Computed values

* iron vanadium oxide FeVO$_{4}$ (Pnc2, No. 30): r2SCAN mean atomic volume 9.9 Å3/atom; vs expt.: FeVO4 (Cmcm): volume 11.86 Å³/atom (diffraction)
* MnTcO3 (R-3): r2SCAN+U highest magnetic moment on any atom 4.09 μB, saturation magnetisation μ_0M_s 0.00 T, ferromagnetic stabilization energy relative to the lowest competing magnetic order -40 meV per magnetic atom
* ordered Mg$_{0.5}$Cd$_{0.5}$S (F$\bar{4}$3m, No. 216): HSE06 calculated minimum direct band gap 3.00 eV
* PbMoF5 (Amm2): r2SCAN calculated bandgap energy 2.50 eV
* Cu$_{2}$PO$_{4}$Cl (P2$_{1}$/c, No. 14): r2SCAN formation energy -1.38 eV/atom
* hafnium cobalt phosphide HfCoP (F$\bar{4}$3m, No. 216): r2SCAN net spin moment 0.00 Bohr magnetons per atom
* Li2WReO6 (R3): r2SCAN calculated bandgap energy 0.65 eV
* MoB (I41/amd): PBE modulus of elasticity in shear 203 GPa, modulus of elasticity 501 GPa; vs expt.: Young's modulus 345 GPa (α, 298 K)
* yttrium aluminum silicide YAlSi (Cmcm, No. 63): r2SCAN net spin moment 0.00 Bohr magnetons per atom
* double perovskite IrLa$_{2}$NaO$_{6}$: PBE formation energy -2.27 eV/atom
* LiTh2Co3 (P63/mmc): r2SCAN mean atomic volume 17.1 Å3/atom
* calcium lanthanum lead iodide Ca$_{2}$La$_{3}$Pb$_{3}$I (P6$_{3}$/mcm, No. 193): PBE formation energy -0.76 eV/atom
* tantalum tungsten boride TaW$_{3}$B$_{2}$ (Fmm2, No. 42): r2SCAN net spin moment 0.00 Bohr magnetons per atom
* intermetallic ThMnNi$_{4}$ (Cccm, No. 66): r2SCAN density ρ 9.98 g/cm3, cohesive energy per atom 4.99 eV/atom, D(E$_{F}$) 0.512 per eV per atom
* orthorhombic SnMgN$_{2}$: PBE formation energy -0.33 eV/atom
* La2Be2O5 (C2/c): PBE net spin moment 0.00 Bohr magnetons per atom